First-principles data

- ScInTe3 [Cmc21]: LDA orientationally averaged effective hole mass (harmonic average) 0.368 mₑ
- Ti2WAl [Fm-3m], Zr substituting for Ti, 1 in 16: r²SCAN+SOC mean density of states in a window of roughly ±0.4 eV centred on EF 0.606 states/eV per atom
- Sb4STe5, Bi incorporated on the Te sublattice (site 3 of 3) in a sheet, substituted fraction x = 1/10: PBEsol (remark: doubtful) ΔE_sub 1.23 eV
- BaAuNiSn2 [P4/nmm]: SCAN+rVV10 (remark: doubtful) mean density of states in a window of roughly ±0.2 eV centred on EF 0.453 states/eV per atom
- SrLa3Al8 [Cm], neutral La vacancy (next to 12 Al, 1 La and 3 Sr), 36-atom cell: MS0 mean density of states in a window of roughly ±0.4 eV centred on EF 0.522 states/eV per atom
- YbBr2 [Pbcn], (110) surface, 10.1 Å film: PBEsol theoretical smallest direct gap 0.709 eV
- Ir3Zn(100) slab [I4/mmm], 5.7 Å thick film: PBEsol theoretical bandgap energy 0.00 eV
- PtPdNi2SiGe3 [Pm]: PBEsol E_f -0.48 eV per atom
- TaNb2WC4(11-20) slab [R3m], 7.8 Å thick film: PET-OMat-S (machine-learned potential) surface energy σ 2.52 J/m2
- MnPtCuAl(110) slab [F-43m], 4.2 Å thick film: PBEsol magnetization M 1.08 μB per atom
- Mg2ZnCd3SeSTe4 [Cm]: r²SCAN E_f -0.82 eV per atom
- CdZn3O4(100) slab [I-42m], 9.4 Å thick film: PBEsol theoretical bandgap energy 0.38 eV [experiment: CdZn3O4 (alloy, P63mc): band gap = 2.46 eV (film, near-band-edge luminescence)]
- ZrTiS2Se2 [P2/m], 2D slab, 1L: mBEEF (remark: doubtful: it includes the strain energy of another functional's geometry) E_f -1.40 eV per atom
- TiBi2(010) slab [Fddd], 5.1 Å thick film: r²SCAN work function Φ 4.10 eV
- ZrGe3(001) slab [Cmcm], 5.7 Å thick film: PBEsol+D3(BJ) surface energy σ 1.79 J/m2
- Mg3ZrIr4 [P4/mmm], neutral Zr on the Mg site (site 1 of 3), supercell size: 32 atoms: r²SCAN mean density of states in a window of roughly ±0.4 eV centred on EF 0.321 states/eV per atom
- InB3P2As2 [Amm2], Cd incorporated on the In sublattice, 25% Cd substitution: r²SCAN+D4 mean density of states in a window of roughly ±0.4 eV centred on EF 0.083 states/eV per atom
- In3Al3P4As2 [P3m1]: HSE06 theoretical largest eigenvalue gap in the neighborhood of the Fermi level 1.726 eV, theoretical gap between the highest occupied and lowest unoccupied levels 1.726 eV
- AuCu2Zn, (100) slab, around 8 angstroms thick, outermost gold swapped out for silver: vdW-DF-cx (remark: doubtful) mean density of states in a window of roughly ±0.2 eV centred on EF 0.293 states/eV per atom
- hexagonal Fe3Sn, Pt incorporated on the Sn sublattice, substituted fraction x = 1/6: AM05 (remark: doubtful) total magnetization of the cell 43.02 Bohr magnetons
- Ru4Rh(10-11) slab [P-3m1], 9.3 Å thick film: HISS work function Φ 4.64 eV
- Mn2TiS4(110) slab [C2/m], 9.4 Å thick film: PBEsol average nearest-neighbor distance 2.273 angstrom, film thickness t from the outermost nuclear positions 8.708 angstrom, minimum atomic pair distance r_min 2.205 angstrom
- Nb5Ru [P4/mmm]: PBEsol C33 327.3 GPa, C44 50.44 GPa, ν (Hill average) 0.374, vL (polycrystal) 5.513 km/s, polycrystalline transverse sound velocity 2.470 km/s, ΘD (elastic) 324.1 K
- ScInGa2O6 [Cm], N incorporated on the O sublattice (next to 3 Ga), substituted fraction x = 1/18: DD-r²SCANH theoretical largest eigenvalue gap in the neighborhood of the Fermi level 4.535 eV, theoretical gap between the highest occupied and lowest unoccupied levels 4.535 eV, total magnetization of the cell 1 Bohr magnetons, max. atomic spin moment ms 0.760 Bohr magnetons
- Ca2LaN2 [C2/m]: vdW-DF-cx mean density of states in a window of roughly ±0.4 eV centred on EF 0.209 states/eV per atom
- MgCdS2 [P-4m2], neutral Cd on the S site, supercell size: 32 atoms, reference: pure elements: HSE06 (remark: doubtful: it includes the strain energy of another functional's geometry) defect formation enthalpy ΔHf 5.62 eV
- CoPdGe2Si2 [R3m], Al incorporated on the Si sublattice (4-fold site), substituted fraction x = 1/8: HSE06 ΔE_sub -0.81 eV
- Ge2Si5C5Sn2 [R3m], In incorporated on the Ge sublattice (site 2 of 2), substituted fraction x = 1/6: r²SCAN mean density of states in a window of roughly ±0.4 eV centred on EF 0.152 states/eV per atom
- Ga8Al3 [C2/m], (100) surface, 8.5 Å film: TM (remark: doubtful: the cells may differ in a second way, such as a distortion that only some of them made, so their differences needn't come from the stated change) work function Φ 4.33 eV
- MgLu2TiO6(11-20) slab [R-3], 10.9 Å thick film: PBEsol electron affinity (EA) 2.88 eV
- In2GaN3 [Cc], neutral N vacancy (site 2 of 3), supercell size: 36 atoms, reference: pure elements: HSE06 (remark: doubtful: it includes the strain energy of another functional's geometry) defect formation enthalpy ΔHf 2.17 eV
- Ba4Ge2O [P21/m], Pb incorporated on the Ge sublattice (site 1 of 2), substituted fraction x = 1/8: HSE12s mean density of states in a window of roughly ±0.4 eV centred on EF 0.247 states/eV per atom